cubic SrF2 (space group Fm-3m), on the r2SCAN structure | PBEsol-1/2 | calculated direct band gap: 10.69 eV
galena (lead(II) sulfide) (space group Fm-3m) | r2SCAN+D4 | formation energy per atom: -0.68 eV atom⁻¹ [expt.: formation enthalpy -99 kJ/mol (298 K)]
Ni2B (space group I4/mcm) | HSE06+D3 | V/N: 8.2 Å³ per atom [expt.: volume 8.82 Å³/atom (diffraction)]
Sr3Cr2O8 (space group R-3m), based on the r²SCAN + U crystal structure | r2SCAN+U with independent particles and r2SCAN+U's gap | high-frequency dielectric constant ε_∞: 5.47
siderite (FeCO3) (space group R-3c) | HSEsol | low-frequency dielectric constant: 7.6 [expt.: static permittivity 6.78 (siderite, natural mineral)]
CsCl-type nickel titanium | MACE-MPA-0 (a learned potential that was trained on PBE), at its own relaxed structure and not DFT's | formation energy per atom: -0.35 eV atom⁻¹ [expt.: formation enthalpy -15.9 kcal/mol (CsCl type, 298 K)]
YCu2 (space group Imma) | MS2 | bulk modulus B: 90 GPa
HoN (space group Fm-3m), on the r2SCAN structure | CAM-B3LYP (remark: 4f levels left out) | calculated direct band gap: 4.13 eV [expt.: HoN (Fm-3m): smallest direct gap 1.48 eV (film, optical spectroscopy)]
bismuth telluride iodide (space group P3m1), r2SCAN+rVV10 optimized structure | G0W0 from PBE | calculated direct band gap: 1.75 eV [expt.: BiTeI (P-3m1): band gap 0.38 eV]
rhodochrosite (manganese(II) carbonate) | revTPSS | spin moment per Mn atom: 4.20 μ_B [expt.: ordered moment 5 μB (calcite, for Mn)]
NiAs-type nickel monosulfide | optB86b-vdW | formation energy per atom: -0.35 eV atom⁻¹ [expt.: formation enthalpy -92.8 kJ/mol, or -0.481 eV/atom (NiAs type, 298 K)]
YAG (Y3Al5O12) (space group Ia-3d) | revPBE+D3 | high-frequency dielectric constant ε_∞: 3.61 [expt.: electronic permittivity 3.5 (garnet)]
CdSb-type zinc monoantimonide, at the r2SCAN geometry | G0W0 from r2SCAN | calculated direct band gap: 0.94 eV
Yb2CdS4 (space group Fd-3m) | BLYP (remark: in its own antiferromagnetic order) | magnetic moment per atom: 0.00 μB per atom
Hf3Si2 (space group P4/mbm) | revPBE+D3 | V/N: 17.4 Å³ per atom
silver orthoperiodate (space group R-3c) | r²SCAN | formation energy per atom: -0.29 eV atom⁻¹
Bi4O3(BO3)2 (space group P21/c) | revPBE (remark: of the electrons alone, at long wavelengths) | refr. index: 2.28 | optical birefringence: 0.0659
trititanic acid (space group C2/m) | r2SCAN0 | unit cell dimension a: 16.058 Å | b-axis lattice constant: 3.712 Å | unit cell dimension c: 9.359 Å | ∠(a, c): 99.05 °
stannite-type CZGSe | AM05 | V/N: 21.6 Å³ per atom [expt.: volume 21.73 Å³/atom (diffraction)]
θ-copper dialuminide (space group I4/mcm) | r²SCAN | unit cell dimension a: 6.013 Å | unit cell dimension c: 4.765 Å [expt.: a = 6.064, c = 4.888 Å (C16 type)]
chromium trifluoride (space group R-3c) | optB86b-vdW | formation energy per atom: -2.75 eV atom⁻¹ [expt.: formation enthalpy -2.875 eV/atom (298 K)]
titanium oxybromide (space group Pmmn) | BEEF-vdW | formation energy per atom: -2.13 eV atom⁻¹
spinel zinc cobaltite | r²SCAN | calculated direct band gap: 1.65 eV [expt.: ZnCo2O4 (Fd-3m): band gap 1.3 eV (film, x-ray photoemission and absorption with optical spectroscopy)]
Ga2Sn2S5 (space group Pna21) | B3LYP | unit cell dimension a: 13.030 Å | b-axis lattice constant: 6.581 Å | unit cell dimension c: 11.226 Å [expt.: a = 12.41, b = 6.22, c = 10.88 Å (diffraction, on the paper's own axes)]